{"compound": "CrNiF6", "space_group": "R-3, #148", "system": "biaxially strained by -1% in the (0001) plane", "method": "DFT-LDA", "remark": "doubtful: the run may have ended in a false, metastable or unconverged electronic or spin state", "maximum local spin moment [μ_B]": 0.000}
{"compound": "ZrTiPd2", "space_group": "P4/mmm, #123", "system": "biaxially strained by -1% in the (001) plane", "method": "r²SCAN", "V/N [Å^3/atom]": 16.9}
{"compound": "Zr2InN MAX phase", "system": "+1% strain applied along the [0001] axis", "method": "r²SCAN", "average transverse strain [%]": -0.299}
{"compound": "YTaO4", "space_group": "Cmc21", "system": "-3% uniaxial strain along [001]", "expt.": "unstrained YTaO4 (C2/c): band gap 5.0 eV (transmittance)", "method": "HSE", "calculated direct gap E_g,dir [eV]": 5.298}
{"compound": "GeTiO3", "space_group": "P4mm, #99", "method": "OFR2", "V/N [Å^3/atom]": 12.3}
{"compound": "Ta9Cu", "space_group": "Cmmm, #65", "method": "r²SCAN", "lattice parameter a [Å]": 3.352, "unit-cell parameter b [Å]": 4.603, "cell length c [Å]": 22.71, "crystal density [g/cm^3]": 16.03, "mean distance to the closest neighbouring atom [Å]": 2.786, "shortest Ta–X distance (X in the first shell) [Å]": 2.656}
{"compound": "V2SSe3", "space_group": "Pmn2_1, #31", "method": "rev-vdW-DF2", "spin polarisation near the Fermi level [%]": 2.29, "maximum local spin moment [μ_B]": 0.545}
{"compound": "C12H12Br2Cl2CuN2", "space_group": "P-1, #2", "method": "PBEsol+DMFT", "largest screened d-shell local moment in the paramagnetic phase [μ_B]": 0.207, "max. d-shell μ_inst [μ_B]": 0.493}
{"compound": "PSe2", "space_group": "C2, #5", "method": "rev-vdW-DF2", "remark": "doubtful: it relaxed to a cell whose proportions differ from the given one's by over 8%", "V/N [Å^3/atom]": 25.0}
{"compound": "ZrMn6GaSi5", "space_group": "P-6m2, #187", "method": "r²SCAN", "bulk elastic modulus [GPa]": 167}
{"compound": "NbP2", "space_group": "C2/m, #12", "system": "biaxially strained by +2% in the (001) plane", "method": "HSE", "calculated VBM–CBM gap [eV]": 0.00}
{"compound": "Sr2AlNbO6", "space_group": "P4/mmm, #123", "system": "-1% strain applied along the [001] axis", "method": "r²SCAN", "V/N [Å^3/atom]": 12.0}
{"compound": "Zr2SnB", "space_group": "R-3m, #166", "method": "MACE-MPA-0 (machine-learned potential)", "enthalpy of formation [eV atom⁻¹]": -0.56}
{"compound": "AgSmSe2", "space_group": "R-3m, #166", "system": "lattice fixed to that of NaSmSe2", "method": "r²SCAN", "maximum local spin moment [μ_B]": 5.139}
{"compound": "Nb3Te2", "space_group": "I4/mmm, #139", "method": "r2SCAN+D3(BJ)", "V/N [Å^3/atom]": 22.2}
{"compound": "Ba2RuNbO6", "space_group": "P4/mmm", "system": "P4/mmm order with 33% unlike pairs", "method": "BEEF-vdW", "remark": "doubtful: it includes the strain energy of another functional's geometry", "relative energy vs. Fm-3m ordering [meV/atom]": 34.69}
{"compound": "TiCu5", "space_group": "F-43m, #216", "method": "BEEF-vdW", "enthalpy of formation [eV atom⁻¹]": 0.01}
{"compound": "LiO2Br", "space_group": "P42/ncm", "system": "-2.4% biaxial strain in the (001) plane", "method": "MACE-MPA-0+D3(BJ) (machine-learned potential)", "strain energy [meV/atom]": 2.922, "⟨σ_∥⟩ (tension positive) [GPa]": -1.480}
{"compound": "C4H4O2", "space_group": "P-1, #2", "system": "external pressure of 4 GPa", "method": "GLLB-SC", "hole conductivity effective mass (directional harmonic mean) [mₑ]": 2.653}
{"compound": "Ga2AlN2P", "space_group": "Imm2, #44", "method": "revPBE0", "calculated VBM–CBM gap [eV]": 1.87}
{"compound": "4H-SnS2", "expt.": "SnS2 (CdI2 type, P-3m1): smallest direct gap 2.88 eV (single crystal, forbidden direct transitions, optical absorption)", "method": "PBEsol+D3", "calculated direct gap E_g,dir [eV]": 1.652}
{"compound": "Hf3Ti2In3", "space_group": "Immm, #71", "system": "+2.4% shear, axes [001] and [100]", "method": "N12", "density of states within about 0.2 eV of the Fermi energy [states/eV per atom]": 0.842}
{"compound": "perfluoronaphthalene (C10F8)", "method": "vdW-DF3-opt2", "enthalpy of formation [eV atom⁻¹]": -0.76}
{"compound": "HfTe2", "space_group": "P6_3mc, #186", "method": "r2SCAN+rVV10", "enthalpy of formation [eV atom⁻¹]": -0.97}